{"compound": "ordered Cd0.5Zn0.5Se (11-20) surface", "space_group": "P3m1, No. 156", "system": "6.2 Å thick", "method": "vdW-DF2", "ionization energy [eV]": 6.15}
{"compound": "Fe4Co", "space_group": "R-3m", "system": "(0001) surface, 12.3 Å film", "method": "MEAM (force field)", "surface energy [J/m2]": 2.74}
{"compound": "TiNbCN", "space_group": "P4/mmm, No. 123", "method": "PBE", "density of states within about 0.2 eV of the Fermi level [states/eV per atom]": 0.391, "mean Fermi velocity [10⁵ m/s]": 7.052}
{"compound": "CaCdBi4O12", "space_group": "Pm", "method": "LDA", "mean electron mass [m_e]": 0.58}
{"compound": "YNbPd", "space_group": "I4mm, No. 107", "method": "PBEsol", "volume [Å³/atom]": 20.0}
{"compound": "ordered Mg0.5Zn0.5O (010) surface", "space_group": "C2/m, No. 12", "system": "6.0 Å thick", "method": "PW91", "remark": "doubtful: it includes the strain energy of another functional's geometry", "surface energy [J/m2]": 1.96}
{"compound": "Zn2HgSeTe2", "space_group": "P3m1, No. 156", "system": "Cu_{i}⁰, 24-atom host supercell", "method": "PBEsol", "calculated gap between filled and empty levels [eV]": 0.000}
{"compound": "VW2N3", "space_group": "R32, No. 155", "method": "r2SCAN", "density of states within about 0.4 eV of the Fermi level [states/eV per atom]": 0.496}
{"compound": "wurtzite SnC", "space_group": "P6_3mc, No. 186", "method": "LDA", "calculated band gap [eV]": 1.18}
{"compound": "SiO2", "system": "(001) film, about 9 Å thick", "method": "PBE", "electron affinity [eV]": 4.37}
{"compound": "Na3AuO", "space_group": "Pm-3m, No. 221", "method": "PBE", "mean electron mass [m_e]": 0.25}
{"compound": "HfZrGe2Si2N8", "space_group": "Pm, No. 6", "method": "PBE", "mean distance from Ge to its 4 nearest neighbours [Å]": 1.874, "mean distance from Zr to its 4 nearest neighbours [Å]": 2.050}
{"compound": "Y2Sc2InN5", "space_group": "R3m, No. 160", "system": "Si_{N} (site 3 of 5), substituted fraction x = 1/15", "method": "r2SCAN", "net spin moment of the cell [μB]": 1, "largest spin moment on one atom [μB]": 0.253}
{"compound": "pyrite-type PdSb2 (001) surface", "system": "6.5 Å thick", "method": "PBEsol", "mean distance to the nearest neighbour [Å]": 2.561, "distance between the film's outermost nuclei [Å]": 4.373, "shortest distance between two atoms [Å]": 2.557}
{"compound": "ordered Mo0.75W0.25S2", "space_group": "Imm2, No. 44", "system": "V_{S}⁰ (site 4 of 4), 24-atom host supercell", "method": "r²SCAN+D3(BJ)", "mean outward shift of the defect site's first shell of neighbours [Å]": -0.036, "largest shift of a host atom [Å]": 0.046}
{"compound": "AgCuBr2", "space_group": "P3m1, No. 156", "method": "PBE", "elastic constant C13 [GPa]": 28.29, "elastic constant C33 [GPa]": 58.83, "elastic constant C44 [GPa]": 5.33, "Poisson's ratio (Hill average)": 0.404, "longitudinal speed of sound in a polycrystal [km/s]": 2.873, "transverse speed of sound in a polycrystal [km/s]": 1.153}
{"compound": "HfZr2N3 (110) surface", "space_group": "I4/mmm, No. 139", "system": "6.9 Å thick", "method": "PBE", "surface energy [J/m2]": 1.40}
{"compound": "Lu2AlGaO6", "space_group": "Cm, No. 8", "method": "MACE-MPA-0 (machine-learned potential)", "highest zone-centre vibration of the computed cell [cm⁻¹]": 732.2}
{"compound": "zinc-blende BP (110) surface", "system": "14.4 Å thick", "method": "r2SCAN", "remark": "doubtful: it includes the strain energy of another functional's geometry", "surface energy [J/m2]": 2.11}
{"compound": "orthorhombic GeSe", "method": "rev-vdW-DF2", "lattice constant a [Å]": 11.00, "lattice constant b [Å]": 3.891, "lattice constant c [Å]": 4.381, "density [g/cm³]": 5.368, "mean distance to the nearest neighbour [Å]": 2.589, "mean spacing of the layers [Å]": 5.502, "measured": "a = 10.842, b = 3.839, c = 4.395 Å (295 K, powder XRD, on the paper's own axes), density = 5.52 g/cm³ (orthorhombic)"}
{"compound": "TiTaC2", "space_group": "P4/mmm, No. 123", "system": "Zr_{Ta}, substituted fraction x = 1/8", "method": "r2SCAN", "remark": "doubtful", "density of states within about 0.4 eV of the Fermi level [states/eV per atom]": 0.250}
{"compound": "GaAlPAs", "space_group": "Pmm2, No. 25", "system": "V_{As}⁰, 32-atom host supercell", "method": "PBEsol", "remark": "doubtful: the moment doesn't fit the electron count, so bands are partly filled on this k-mesh", "net spin moment of the cell [μB]": 0.701, "largest spin moment on one atom [μB]": 0.050}
{"compound": "L12 CeAl3 (111) surface", "system": "14.9 Å thick", "method": "r2SCAN", "surface energy [J/m2]": 1.21}
{"compound": "IrRh2Sn", "space_group": "I4/mmm, No. 139", "method": "PET-MAD-S 1.6 (machine-learned potential)", "remark": "without LO-TO splitting", "top optical phonon [cm-1]": 222}